MgIn2GeN4 (I-42m, no. 121) (ε_biax = -1.5% in the (100) plane, all other strains zero) was studied in DFT-r2SCAN, where its lowest zone-centre optic mode frequency (negative when imaginary) equals 144.9 cm⁻¹. Measurements on Bi2O2Se (I4/mmm) at ambient pressure find a thermal conductivity of 1 W/(m K) (polycrystal, 295 K, measured total). Measurements on Bi2O2Se (I4/mmm) at ambient pressure find a thermal conductivity of 1.74 W/(m K) (single crystal, in the basal plane, 300 K, frequency-domain thermoreflectance) and a thermal conductivity of 0.92 W/(m K) (single crystal, along c, 300 K, frequency-domain thermoreflectance). Within DFT-r2SCAN, Bi2O2Se (I4/mmm, no. 139) (P = 7.5 GPa) is found to have a lowest zone-centre optic mode frequency (negative when imaginary) of 74.48 cm⁻¹, a direction-averaged lattice contribution to the thermal conductivity at 300 K of 5.145 W/m-K, a lattice thermal conductivity perpendicular to the c axis at 300 K of 6.146 W/m-K, a lattice thermal conductivity κL along c at 300 K of 3.141 W/m-K and a κl,avg (300 K, no isotope scattering) of 5.218 W/m-K. Hf2TiTe6 (C2/m, no. 12) was studied in rVV10, where its lowest zone-centre optic mode frequency (negative when imaginary) equals 42.73 cm⁻¹. AlPS4 (I-4, no. 82) ((001) in-plane biaxial strain of +0.5%) was studied in DFT-PBEsol, where its lowest zone-centre optic mode frequency (negative when imaginary) equals 100.9 cm⁻¹, its direction-averaged lattice contribution to the thermal conductivity at 300 K equals 5.682 W/m-K, its lattice thermal conductivity perpendicular to the c axis at 300 K equals 5.320 W/m-K, its lattice thermal conductivity κL along c at 300 K equals 6.407 W/m-K and its κl,avg (300 K, no isotope scattering) equals 5.721 W/m-K. Sr2PdCu (R3m, no. 160) ((11-20) in-plane biaxial strain of -2%) was studied in CHGNet 0.3.0 (machine-learned potential), where its lowest zone-centre optic mode frequency (negative when imaginary) equals 48.93 cm⁻¹. MgCd5S2Te4 (P3m1, no. 156) (P = 1.5 GPa) was studied in PET-OMAD-S (machine-learned potential), where its lowest zone-centre optic mode frequency (negative when imaginary) equals 18.71 cm⁻¹. Within BEEF-vdW, CaGa2O4 (Fd-3m, no. 227) is found to have a lowest zone-centre optic mode frequency (negative when imaginary) of 133.8 cm⁻¹. Within DFT-r2SCAN, zircon-type LuVO4 (I41/amd) (-1.2% uniaxial strain along [001]) is found to have a lowest zone-centre optic mode frequency (negative when imaginary) of 94.09 cm⁻¹, an average ε∞ of 4.141, a direction-averaged n(0) of 2.035 and a birefringence (ne − no) of 0.178. Within PET-OMAD-S (machine-learned potential), In5N2PAs2 (R3m, no. 160) ((0001) in-plane biaxial strain of +2.4%) is found to have a lowest zone-centre optic mode frequency (negative when imaginary) of 31.65 cm⁻¹. Within DFT-PBEsol, MgRuCoSi (F-43m) is found to have a lowest zone-centre optic mode frequency (negative when imaginary) of 212.6 cm⁻¹, a λep of 0.178 and an average distance an electron travels between collisions at 300 K of 19.05 nm. Al6P3SbAs2 (Cm, no. 8) (lattice fixed to that of Ga6P3SbAs2) was studied in DFT-PBEsol, where its lowest zone-centre optic mode frequency (negative when imaginary) equals 52.61 cm⁻¹. V3As (Pm-3n, no. 223) (lattice fixed to that of V3P) was studied in DFT-HSE06, where its lowest zone-centre optic mode frequency (negative when imaginary) equals 154.4 cm⁻¹. Within DFT-PBEsol, Fe3CuNi2Ge2 (Fmmm, no. 69) is found to have a lowest zone-centre optic mode frequency (negative when imaginary) of 86.85 cm⁻¹. Ti2NbAl3 (P-3m1) was studied in DFT-PBEsol, where its lowest zone-centre optic mode frequency (negative when imaginary) equals 97.55 cm⁻¹, its e-ph resistivity at 300 K (I ∥ ab) equals 48.15 μΩ·cm, its phonon-limited resistivity along the c axis at 300 K equals 35.53 μΩ·cm, its λep equals 0.450 and its average distance an electron travels between collisions at 300 K equals 3.803 nm. K2SeS (P63mc) (+1.5% biaxial strain in the (0001) plane) was studied in DFT-r2SCAN, where its lowest zone-centre optic mode frequency (negative when imaginary) equals 44.27 cm⁻¹, its average ε∞ equals 3.361 and its direction-averaged n(0) equals 1.833. HfNbC2 (Pmmn, no. 59) was studied in PET-OMAD-S (machine-learned potential), where its lowest zone-centre optic mode frequency (negative when imaginary) equals 126.5 cm⁻¹. ZrIrCu (Cmcm, no. 63) (P = 15 GPa) was studied in SevenNet-0 (machine-learned potential), where its lowest zone-centre optic mode frequency (negative when imaginary) equals 68.60 cm⁻¹. Within PET-OMat-S (machine-learned potential), Ca2Rh3Cu (R-3m, no. 166) is found to have a lowest zone-centre optic mode frequency (negative when imaginary) of 95.89 cm⁻¹. CuIn (P63/mmc) was studied in DFT (LDA), where its lowest zone-centre optic mode frequency (negative when imaginary) equals 109.8 cm⁻¹. Within DFT-HSE06, Heusler FeCo2Ge is found to have a lowest zone-centre optic mode frequency (negative when imaginary) of 204.8 cm⁻¹. Within DFT-PBEsol, Sr2CdH6 (Fm-3m) (on the lattice of Ba2CdH6) is found to have a lowest zone-centre optic mode frequency (negative when imaginary) of -420.0 cm⁻¹ and a birefringence (ne − no) of 0.000. FeNiCu2 (I-4m2, no. 119) was studied in DFT-PBEsol, where its lowest zone-centre optic mode frequency (negative when imaginary) equals 195.6 cm⁻¹. GeSiN2O (Cm, no. 8) was studied in DFT-r2SCAN, where its lowest zone-centre optic mode frequency (negative when imaginary) equals 216.2 cm⁻¹, its direction-averaged lattice contribution to the thermal conductivity at 300 K equals 70.74 W/m-K and its κl,avg (300 K, no isotope scattering) equals 75.95 W/m-K. Within DFT-PBEsol, CoAgSn2 (P-3m1) is found to have a lowest zone-centre optic mode frequency (negative when imaginary) of 112.1 cm⁻¹, an e-ph resistivity at 300 K (I ∥ ab) of 10.06 μΩ·cm, a phonon-limited resistivity along the c axis at 300 K of 46.91 μΩ·cm, a λep of 0.372 and an average distance an electron travels between collisions at 300 K of 7.784 nm.